Calculated properties

Compound	Space group	System	experimental value	Functional	Remark	Result
Ni2In3	P-3m1	(0001) surface, 21.1 Å film	-	PBEsol	-	γ_surf 1.20 J m⁻²
trigonal Pt3Se4Te2	P3m1, trigonal	2D sheet, 2L	-	PBE+D3(BJ)	doubtful	average DOS within approximately ±0.2 eV of the Fermi level 0.281 states/eV per atom
Hf6ZrN7	C2/m	Cl substituting for N (site 1 of 4), 14.3% Cl	-	r2SCAN	-	average DOS within approximately ±0.4 eV of the Fermi level 0.266 states/eV per atom
PbTe	Fm-3m	(110) surface, 13.5 Å film	-	LDA	-	average distance from each atom to its closest neighbor 3.037 Å; film thickness t from the outermost nuclear positions 11.51 Å; separation of the closest pair of atoms 3.016 Å
trigonal B2NP (11-20)	P3m1, trigonal	5.8 Å thick layer	-	PBE	-	ionization potential (IP) 5.28 eV
MoIr	R-3m	-	-	PBEsol	-	lattice parameter a 2.731 Å; c 13.56 Å; crystal density 16.39 g/cm3; average distance from each atom to its closest neighbor 2.731 Å; separation of the closest pair of atoms 2.731 Å
monoclinic NaBiO2	C2/c, monoclinic	-	-	PBE+D3	doubtful: it includes the strain energy of another functional's geometry	formation energy -1.42 eV per atom
wurtzite aluminium nitride	P6_3mc, hexagonal	Al(N)^{0}, Al-rich case, periodic cell with 36 atoms	-	PBE+D3	doubtful: it includes the strain energy of another functional's geometry	formation energy E_f 8.43 eV
iron platinum	-	slab model of the (110) surface, ~8 Å thick	-	vdW-DF-cx	-	net spin moment 1.70 Bohr magnetons per atom
CoWP	Pnma	-	-	LDA	-	average DOS within approximately ±0.4 eV of the Fermi level 0.644 states/eV per atom
tetragonal LaCoSi (100)	P4/nmm, tetragonal	6.0 Å thick layer	-	PBEsol	-	average DOS within approximately ±0.2 eV of the Fermi level 0.884 states/eV per atom
SiSe2	P3121	-	SiSe2 (Ibam): formation enthalpy = -180 kJ/mol (298 K, thermochemical tables)	MACE-MPA-0 (machine-learned potential)	-	formation energy -0.32 eV per atom